rocksalt TlBr (001) in Fm-3m, 6.8 Å slab / DFT (PBE) / specific surface energy 0.05 J/m2
YScPb (100) in I4/mmm, 4.5 Å slab / r2SCAN meta-GGA / specific surface energy 1.17 J/m2
GeSi2N4 in Pm, point defect Sb(Ge) (site 2 of 2), 1 in every 4 substituted / revTPSS (remark: doubtful: it includes the strain energy of another functional's geometry) / energy of substitution 4.55 eV
galena (PbS) in Fm-3m, neutral point defect V(S), Pb-rich case, periodic cell with 32 atoms / r2SCAN+rVV10 (remark: doubtful: it includes the strain energy of another functional's geometry) / formation energy E_f 1.05 eV
HfPdSi in Pnma, (001) surface, 15.0 Å film / DFT (PBEsol) / electron work function 3.93 eV
IrMoO5 (110) in Amm2, 4.1 Å slab / DFT (PBEsol) / computed E_gap 0.00 eV
Al2Si2O7, (001)-oriented slab, ~9 Å thick, indexed on the ordered crystal's axes / PW91 / computed E_gap 4.85 eV
tetragonal MoB (110), 6.6 Å slab / DFT (PBEsol) / average nearest-neighbor distance 1.999 Å / slab thickness between the outermost nuclei 5.348 Å / minimum nearest-neighbour distance 1.763 Å
Al2Sc5N7 in I-4m2, point defect C(N) (site 3 of 4), doped with 14.3% carbon / DFT (PBEsol) / a-axis lattice constant 3.339 Å / c-axis lattice parameter 33.64 Å / mean distance between the dopant and its 4 nearest neighbours 2.110 Å / change in cell volume per atom 2.192 %
CsSbF6 in R-3 / CHGNet 0.3.0 (machine-learned potential) / V/N 20.7 A^3/atom [observed: volume = 18.62 Å³/atom (diffraction)]
BaCl2 in P-62m / SevenNet-l3i5 (machine-learned potential) / V/N 30.4 A^3/atom [observed: BaCl2 (Fm-3m): volume = 32.95 Å³/atom (diffraction)]
NbAsP in C2/m, point defect Se(P), 1 in every 12 substituted / DFT (PBEsol) / electronic DOS in a window of about ±0.4 eV centered on the Fermi energy 0.186 states/eV per atom
ZrCl in R-3m, sheet, 2 layers / DFT-LDA (remark: doubtful) / electronic DOS in a window of about ±0.2 eV centered on the Fermi energy 0.252 states/eV per atom
CrAsBr in P3m1, two-dimensional crystal, 4-layer stack / rev-vdW-DF2 (remark: doubtful) / electron work function 5.08 eV
HfNbCN in R3m, neutral point defect N(C), 28-atom simulation cell, with respect to the elemental phases / PET-OMat-S (machine-learned potential) / formation energy E_f -1.23 eV
In4AlGaP2As4 in P1 / DFT (PBE) / electron effective mass 0.04 m_e
double perovskite Ba2NiWO6 / DFT (PBEsol) / a-axis lattice constant 8.009 Å / ρ 7.928 g/cc / average nearest-neighbor distance 2.127 Å / average distance from Ba to its 12 nearest neighbors 2.832 Å [observed: a = 8.067 Å (powder XRD)]
Mo4Se4TeS3 in Cm, As substituting for Se (site 1 of 4), 1 in 8 / PET-OMat-S+D3(BJ) (machine-learned potential) / energy of substitution 1.09 eV
B2 PdAl in Pm-3m, (110) surface, 10.9 Å film / DFT (PBE) / electronic DOS in a window of about ±0.2 eV centered on the Fermi energy 0.364 states/eV per atom
Co, (001)-oriented slab, approximately 12 Å thick / DFT (PBE) / electron work function 4.64 eV
HfZrGe2S8 in P422, N substituting for S, 6.25% N / optB88-vdW (remark: doubtful) / electronic DOS in a window of about ±0.4 eV centered on the Fermi energy 0.165 states/eV per atom
In3GaSe3S in P3m1, neutral point defect In(Se) (site 3 of 3), simulation box of 32 atoms / r2SCAN+D3(BJ) / average outward breathing displacement of the defect's nearest neighbours -0.069 Å / maximum host-atom displacement 0.086 Å
LaYNb2O8 in C2 / DFT (PBE) / a-axis lattice constant 7.350 Å / lattice parameter b 11.39 Å / c-axis lattice parameter 5.233 Å
In4As3P in Cm / PET-OMat-S (machine-learned potential) / formation energy referenced to the P63mc phases of InP and InAs 5.503 meV atom⁻¹